r²SCAN+rVV10 gives Y5C3 (R-3m) a highest magnetic moment on any atom of 0.07 Bohr magnetons, a μ_0M_s of 0.09 T and an absolute value of the spin polarization at EF of 50 %. r2SCAN meta-GGA predicts that La3TlH (Pm-3m) has a highest magnetic moment on any atom of 0.20 Bohr magnetons, a μ_0M_s of 0.19 T, an absolute value of the spin polarization at EF of 24 % and an energy of the lowest non-ferromagnetic order relative to the ferromagnetic state of 33 meV per magnetic atom. r2SCAN meta-GGA predicts that BaAuGa (#187) has a highest magnetic moment on any atom of 0.10 Bohr magnetons, a μ_0M_s of 0.00 T, an absolute value of the spin polarization at EF of 0.0 % and an energy of the lowest non-ferromagnetic order relative to the ferromagnetic state of -15.8 meV per magnetic atom. r2SCAN meta-GGA predicts that allabogdanite (Fe2P) (Pnma) has a highest magnetic moment on any atom of 2.72 Bohr magnetons, a μ_0M_s of 1.07 T, an absolute value of the spin polarization at EF of 50 % and an energy of the lowest non-ferromagnetic order relative to the ferromagnetic state of 125 meV per magnetic atom. Experimentally, Fe2P (P-62m) has an ordered moment of 0.92 μB (single crystal, for Fe, 77 K, polarized neutron diffraction at liquid-nitrogen temperature) and a saturation moment per atom of 0.98 μB (single crystal, 4.2 K, magnetization along the principal axes).